Calculated properties

| crystal | space group | system | expt. | functional | result |
|---|---|---|---|---|---|
| modified-fluorite RuO₂ | - | - | - | GFN1-xTB (tight binding) | ΔE relative to the rutile structure 89.14 meV per atom |
| In4PAs2Sb | P3m1 | P3m1 order with 40% unlike pairs | - | r²SCAN | lattice parameter a 4.352 Å; lattice constant c 14.35 Å; volumetric mass density 5.377 g/cm3; average nearest-neighbour interatomic distance 2.641 Å |
| β-GaAlO₃ | - | [001]–[010] shear strain: +3.6% | GaAlO3 (alloy, R-3c): band gap = 6.45 eV (film, XPS energy-loss onset) | GGA-PBE | theoretical minimum direct energy gap 3.239 eV |
| Co3Ag | Pmmm | on the lattice of Co3Pd | - | GGA-PBEsol | DOS near EF (about ±0.2 eV) 1.062 states/eV per atom; mean carrier speed at the Fermi energy 2.847 10⁵ m/s; spin polarization near EF -72.85 %; max. atomic spin moment ms 1.654 μ_B |
| β-tridymite SiO₂ | - | biaxial ε∥ = +0.8%, (101̄0) plane | - | PET-MAD-S 1.6 (machine-learned potential) | E_strain 1.544 meV per atom; avg. in-plane stress (+ = tension) 1.826 GPa |
| Dy2Co3Ga7Ge2 | Cmcm | - | - | GGA-PBE | lattice parameter a 12.82 Å; unit cell dimension b 7.484 Å; lattice constant c 9.283 Å |
| orthorhombic MnFePtCo₅ | Pmmm | - | - | SCAN | net spin moment 2.01 μB per atom |
| B₃P₂N | - | freestanding sheet | - | RPBE | average in-plane Young's modulus of the sheet 159.8 N/m |